Simulation summary

| crystal | symmetry | method | remark | electronic thermal conductivity by Wiedemann Franz at 300 K [W/(m K)] | bulk over shear modulus | longitudinal sound speed [km/s] | transverse sound speed [km/s] | mean sound speed [km/s] | Debye temperature [K] | minimum lattice thermal conductivity [W/(m K)] | expt. |
|---|---|---|---|---|---|---|---|---|---|---|---|
| Pt2CuAl | P4/mmm | DFT (r2SCAN) | metallic, and in good metals electrons carry most of the heat | 66 | 2.37 | 4.84 | 2.52 | 2.82 | 350 | 0.96 | - |
| Ti3VAl2N2 | P3m1 | DFT (r2SCAN) | metallic, and in good metals electrons carry most of the heat | 22 | 1.24 | 8.65 | 5.39 | 5.94 | 758 | 2.0 | - |
| Pd2HfAl | P63/mmc | DFT (r2SCAN) | metallic, and in good metals electrons carry most of the heat | 33 | 2.85 | 4.86 | 2.38 | 2.67 | 310 | 0.82 | Pd2HfAl (cubic Heusler, Fm-3m): Debye temperature = 177 K (calorimetric, heat capacity) |
| Y3SnC | Pm-3m | DFT (r2SCAN) | metallic, and in good metals electrons carry most of the heat | 22 | 1.28 | 5.60 | 3.46 | 3.82 | 398 | 0.85 | - |